Calculated properties

DFT (PBE) predicts that Ni (nickel) has a C12 of 159.7 GPa, a C44 of 132.9 GPa, a largest local spin magnetic moment μ_spin of 0.721 μB, an isotropic Poisson ratio (VRH) of 0.290, a longitudinal sound velocity vl (polycrystalline) of 6.089 km/s and a polycrystalline transverse sound velocity of 3.309 km/s. Experimentally, Ni (Fm-3m) has a C12 of 154.9 GPa (single crystal, 300 K), a C44 of 124 GPa (298 K), an ordered moment of 0.6 μB (for Ni, reduced to saturation at 0 K), a Poisson's ratio of 0.31 (293 K), a longitudinal speed of sound of 6.04 km/s (polycrystal, 295 K) and a transverse speed of sound of 3 km/s (approximate). r2SCAN meta-GGA predicts that Co in Fm-3m has a C12 of 177.0 GPa, a C44 of 169.0 GPa, a largest local spin magnetic moment μ_spin of 1.880 μB, an isotropic Poisson ratio (VRH) of 0.283, a longitudinal sound velocity vl (polycrystalline) of 6.307 km/s and a polycrystalline transverse sound velocity of 3.470 km/s. In the lab, it shows a C12 of 160 GPa (298 K), a C44 of 92 GPa (298 K) and a Poisson's ratio of 0.337 (β (fcc), 298 K). In the lab, Co (P63/mmc) shows a transverse speed of sound of 3000 m/s. In the lab, Co (cubic close-packed (fcc), nanocrystalline, Fm-3m) shows an ordered moment of 1.8 μB (film, 21.6 nm, for Co, 300 K, SQUID magnetometry). In the lab, Co (hcp, P63/mmc) shows a longitudinal speed of sound of 5798 m/s (polycrystal).